DFT results

LAK gives aluminum nitride (AlN) (+1.5% biaxial (0001) strain at constant perpendicular cell length) an energy relative to the unstrained cell of 7.691 meV/atom and a mean in-plane stress, positive in tension of 7.723 GPa.

GW (G0W0 from PBEsol) predicts that alpha-germanium monoselenide in No. 62 (uniaxial strain ∥ [001]: -3%) has a calculated smallest direct gap of 0.956 eV. As measured, unstrained GeSe (Pnma) has a smallest direct gap of 1.15 eV (single crystal, room-temperature absorption).

PET-OMat-S (machine-learned potential) predicts that ordered In₀.₅Ga₁.₅BiN₃ in No. 157 has a volume of 15.3 Å³/atom.

PBEsol predicts that fluorite-type platinum dialuminide in No. 225 (with the lattice vectors of PtGa₂) has an elastic constant C44 of 46.03 GPa, a Poisson's ratio (Hill average) of 0.358, a longitudinal speed of sound in a polycrystal of 4.829 km/s, a transverse speed of sound in a polycrystal of 2.271 km/s and an elastic Debye temperature of 293.8 K.

HSE06 predicts that SbFeO₃ in No. 160 has a net magnetic moment of 0.00 μB/atom.

PBE gives VHf₂C₃ in No. 12 (uniaxial strain ∥ [010]: +2%) a longest distance from V to its first shell of neighbours of 2.224 Å and a mean transverse strain of -0.409 %.

PBE predicts that Cu₂Ir in No. 164 has a density of states within about 0.2 eV of the Fermi level of 0.733 states/eV per atom and a mean Fermi velocity of 4.063 10⁵ m/s.

BLYP gives AlRuBi₂O₆ in No. 123 a net magnetic moment of 0.11 μB/atom.